Static dielectric constant: calculated and measured

NaClO3 (P213)
- calculated, DFT-r2SCAN: 5.09
- calculated, DFT-PBEsol: 5.464
- calculated, PBE0: 5.37
- calculated, DFT-HSE06: 5.36
- calculated, DFT (LDA): 5.26
- measured: 5.6
- measured: 5.9
- measured: 5.28 (298 K, at 1 kHz)

melilite-type Ba2ZnGe2O7
- calculated, DFT-r2SCAN: 8.96
- measured: 9 (polycrystal, microwave dielectric measurement)

orthorhombic SrHfO3 (Pnma)
- calculated, DFT-PBEsol: 29.22
- calculated, DFT-r2SCAN: 29.5
- measured: 26.2 (orthorhombic perovskite, 300 K, parallel-plate capacitance)
- measured: 31 (ceramic, at 1 MHz)
- measured: 28 (single crystal)
- measured: 19 (approximate value)

perovskite KCoF3 (Pm-3m)
- calculated, r²SCAN+D3, with PBEsol+U's ε∞: 7.09
- calculated, r²SCAN, with PBEsol+U's ε∞: 7.28
- calculated, DFT-PBE: 9.13
- calculated, r²SCAN+D4, with PBEsol+U's ε∞: 7.2
- calculated, BLYP: 9.68
- measured: 7.01 (infrared reflectivity fit)
- measured: 7.04 (capacitance at 100 kHz)